Calculated properties

crystal; space group; system; theory; remark; cell volume per atom [Å³/atom]; expt.
Fe-Ni compound Fe5Ni3; #5; -3% uniaxial strain parallel to [010]; PBEsol; -; 10.8; -
SeS; #3; pressurized to 4.5 GPa; PBE+D3(BJ); -; 20.1; -
wurtzite InN; #186; -; SCAN; -; 15.5; volume 15.39 Å³/atom (diffraction)
lead chromium oxide PbCrO3; #221; -; PET-OMat-S (machine-learned potential); not the ground state; 11.9; -
zirconium titanium sulfide ZrTiS4; #11; -; PBEsol; -; 18.3; -
Ga2NAs; #115; -; PET-OMAD-S (machine-learned potential); -; 16.4; -
Li-Mg-In compound Li2MgIn; #225; -; PBEsol+D3(BJ); -; 16.8; -
Ru-Ir compound Ru5Ir; #155; -1% uniaxial strain parallel to [11-20]; r2SCAN; -; 13.6; -